DFT results

crystal & space group & system & functional & remark & result & measured \\
\hline
ScSe$_{7}$Y$_{4}$ & Cm & - & r2SCAN meta-GGA & - & lattice constant a 13.17 angstrom; lattice parameter b 3.932 angstrom; unit-cell parameter c 12.05 angstrom & - \\
wolframite-type MoNiO$_{4}$ & - & - & r2SCAN meta-GGA & - & lattice constant a 4.571 angstrom; lattice parameter b 5.669 angstrom; unit-cell parameter c 4.865 angstrom & - \\
Sr2TeBr2 & R-3m & - & r2SCAN+D3(BJ) & - & lattice constant a 4.637 angstrom; unit-cell parameter c 29.78 angstrom & - \\
AlBe$_{4}$Co & F-43m & Ir incorporated on the Co sublattice, 1 out of 8 & r2SCAN meta-GGA & - & lattice constant a 5.959 angstrom; average distance from the dopant site to its 16 nearest neighbors 2.521 angstrom; relative change in mean atomic volume 1.149 % & - \\
CrGeMn$_{2}$N & I4/mcm & - & DFT (PBEsol) & doubtful & lattice constant a 5.173 angstrom; unit-cell parameter c 7.880 angstrom; ρ$_{calc}$ 7.828 g/cc; mean NN distance 2.006 angstrom; minimum distance between any two atoms 1.891 angstrom & - \\
Au$_{3}$CoCu$_{2}$Sn$_{6}$ & C2/m & - & r2SCAN meta-GGA & - & lattice constant a 13.06 angstrom; lattice parameter b 4.186 angstrom; unit-cell parameter c 8.918 angstrom; ρ$_{calc}$ 10.15 g/cc; mean NN distance 2.628 angstrom; lattice parameter β (conventional cell) 91.26 degrees & - \\
Ag$_{2}$AlNiTe$_{4}$ & C2 & - & DFT (PBEsol) & doubtful: the differences between the cells may be largely numerical noise or rounding & lattice constant a 8.604 angstrom; lattice parameter b 12.04 angstrom; unit-cell parameter c 6.075 angstrom & - \\
CMnN$_{2}$ & R-3m & - & r2SCAN meta-GGA & - & lattice constant a 3.325 angstrom; unit-cell parameter c 14.28 angstrom & a = 3.358, c = 14.347 Å (293 K, X-ray diffraction) \\